DFT results

Calculations on Cr4Si2O9F2 (P321) with r2SCAN+U+rVV10 yield a calculated E_g^dir of 3.25 eV.

Calculations on Na2NbSbO6 (P2_1/c, #14) with HSE06 yield a calculated E_g^dir of 4.34 eV and a calculated band gap in the presence of spin-orbit coupling of 4.33 eV.

With HSE06, we obtain for CuZnAl2Si3BN8 (Pc) a calculated E_g^dir of 4.32 eV, a ρ of 4.29 g/cm³ and a signed distance to the hull of all other phases (positive above) of 106 meV per atom.

With r²SCAN, we obtain for LiZr2N3 (P-3m1, #164) a calculated E_g^dir of 2.78 eV.

With HSE06, we obtain for TiSn2O4 (P4_2/mbc, #135) a calculated E_g^dir of 1.99 eV. Experiment gives it an optical gap of 1.5 eV (roughly, the onset of the photovoltage, at an unstated temperature, by surface photovoltage spectroscopy, on a powder).

Calculations on CuMgBeInTe4 (Pc) with HSE06 yield a calculated E_g^dir of 1.91 eV and a calculated band gap in the presence of spin-orbit coupling of 1.61 eV.

Calculations on Mg2Si2As3P (C2, #5) with r2SCANh yield a calculated E_g^dir of 1.96 eV, a ρ of 3.31 g/cm³ and a signed distance to the hull of all other phases (positive above) of 2 meV per atom.

Calculations on Hg4CdTe5 (P3m1, #156) with HSE06 yield a calculated E_g^dir of 0.18 eV. Measurements on Hg4CdTe5 (alloy, F-43m) find a band gap of 0.15 eV (295 K, standard empirical value).